DFT results

AgNaIn2Te4 [I-42m, No. 121] | OFR2 | theoretical bandgap energy: 0.49 eV
C6H8N2O2 [P2_1/c, No. 14], (001) plane strained biaxially by +2.4%, remaining dimensions unchanged | optB88-vdW | theoretical bandgap energy: 2.18 eV
La3Fe2Sn7 [Cmmm] | GGA-PBEsol | theoretical bandgap energy: 0.00 eV
Cu2MgGeTe4 [I-4, No. 82] | B1WC (remark: doubtful) | theoretical bandgap energy: 0.77 eV
WGe2 (tungsten digermanide) [I4/mmm, No. 139], -2.4% isotropic strain within the (110) plane | HSE12s | theoretical bandgap energy: 0.00 eV
TiSnS2Se2 [P-3m1] | LDA (VWN) (remark: doubtful: the gap is so narrow that the bands may be crossed or inverted) | theoretical bandgap energy: 0.03 eV
As4Te5 [P21/m], at 0.5 GPa | B3LYP | theoretical bandgap energy: 1.71 eV
WMoSe4 [Cmm2, No. 35] | r²SCAN+rVV10 | theoretical bandgap energy: 1.08 eV; vs experiment: Mo0.5W0.5Se2 (monolayer, P63/mmc): optical gap 1.57 eV (monolayer, 300 K, photoluminescence)